- AgAuPtZn (P4mm, tetragonal): r2SCAN+SOC (remark: doubtful: it includes the strain energy of another functional's geometry) formation energy per atom -0.26 eV per atom
- As4CaLi2Zr (P4mm, tetragonal): optB88-vdW (remark: doubtful: it includes the strain energy of another functional's geometry) formation energy per atom -0.84 eV per atom
- Ag5In4 (P-1): PBEsol formation energy per atom -0.01 eV per atom
- AgAl2Ti (I-4m2, tetragonal): PBEsol formation energy per atom -0.19 eV per atom
- GaNi3RuY4 (Cm, monoclinic): mBEEF (remark: doubtful: it includes the strain energy of another functional's geometry) formation energy per atom -0.52 eV per atom
- ordered Mg0.25Hg0.25Zn0.5Se (I-42m, tetragonal): LDA (remark: doubtful: it includes the strain energy of another functional's geometry) formation energy per atom -0.67 eV per atom
- B4PAsSb2 (R3m): r2SCAN+SOC (remark: doubtful: it includes the strain energy of another functional's geometry) formation energy per atom 0.14 eV per atom
- Al10Co4TaTi (C2/m, monoclinic): OFR2 (remark: doubtful: it includes the strain energy of another functional's geometry) formation energy per atom -0.17 eV per atom
- Mo2Ru5 (R-3m, rhombohedral): optB88-vdW (remark: doubtful: it includes the strain energy of another functional's geometry) formation energy per atom 0.15 eV per atom
- Ca4Pd5Zr (P4/mmm, tetragonal): r2SCAN formation energy per atom -0.68 eV per atom
- GeNi3RuSi (Pm, monoclinic): PBEsol formation energy per atom -0.46 eV per atom
- CuNi2In (Cmcm): r2SCAN formation energy per atom -0.07 eV per atom
- Sn2SiGe (P63mc): r2SCAN formation energy per atom 0.08 eV per atom
- MgScNi (P4/mmm): HSE06 (remark: doubtful: it includes the strain energy of another functional's geometry) formation energy per atom -0.26 eV per atom
- In5S7 (C2/m): PBEsol formation energy per atom -0.53 eV per atom
- BiSeI (bismuth selenoiodide) (P21/m, monoclinic): PBEsol+D3(BJ) (remark: doubtful: it includes the strain energy of another functional's geometry) formation energy per atom -0.56 eV per atom [experiment: BiSeI (Pnma): formation enthalpy -102.7 kJ/mol, or -0.3548 eV/atom (powder, 298 K, EMF of concentration cells)]
- Cu2InS2Se (Cc, monoclinic): r2SCAN+D3(BJ)-ATM formation energy per atom -0.53 eV per atom
- GaO2V (R-3m, rhombohedral): HSE06 (remark: doubtful: it includes the strain energy of another functional's geometry) formation energy per atom -1.69 eV per atom
- Ag3Pt (P-6m2, hexagonal): PBEsol formation energy per atom -0.02 eV per atom
- Ag5Sn (R32, rhombohedral): PET-MAD-S 1.6 (machine-learned potential) formation energy per atom 0.01 eV per atom
- LaNiS3Sc (P21/m, monoclinic): PET-OMat-S (machine-learned potential) formation energy per atom -1.70 eV per atom
- ordered In2Te0.5S0.5 (C2/m, monoclinic): PBEsol formation energy per atom -0.22 eV per atom
- Ti3Ru4Zn (R-3m): r2SCAN formation energy per atom -0.66 eV per atom
- C3Nb3Ti (R3m, rhombohedral): PBEsol formation energy per atom -0.65 eV per atom
- NbMoS4 (Cm), sheet, 1 layer: LDA formation energy per atom -1.10 eV per atom
- Mn2Pd3 (I4/mmm, tetragonal): HSE06 (remark: not the ground state; doubtful: it includes the strain energy of another functional's geometry) formation energy per atom -0.61 eV per atom
- ordered Ta0.25Nb0.75Mo (P2/m, monoclinic): HSE06 formation energy per atom -0.09 eV per atom
- Cu3P8SiSn3Zn (C2, monoclinic): HSE06 (remark: doubtful: it includes the strain energy of another functional's geometry) formation energy per atom -0.04 eV per atom
- AgH4K2Tl (Imm2, orthorhombic): PET-MAD-S 1.6 (machine-learned potential) formation energy per atom -0.11 eV per atom
- Al2Ge2O7 (Fd-3m, cubic): HSE06 formation energy per atom -2.05 eV per atom
- CaLuO4Y (Cmc21, orthorhombic): r2SCAN formation energy per atom -3.67 eV per atom
- Ta2IrCo2 (P4/mbm): r2SCAN formation energy per atom -0.31 eV per atom